Calculated properties

We ran PBE0@PBE on GaAlO3 [No. 8] (-2.25% biaxial strain in the (100) plane, other dimensions held) and found that its theoretical smallest direct gap is 6.236 eV. In the lab, GaAlO3 (alloy, R-3c) shows a band gap of 6.45 eV (film, XPS energy-loss onset). We ran DFT (PBEsol) on Pt2Ge [No. 62] (on the lattice of Ni2Ge) and found that its mean distance to the nearest neighbour is 2.344 Å and its mean distance from the Pt site to its 13 nearest neighbours is 2.589 Å.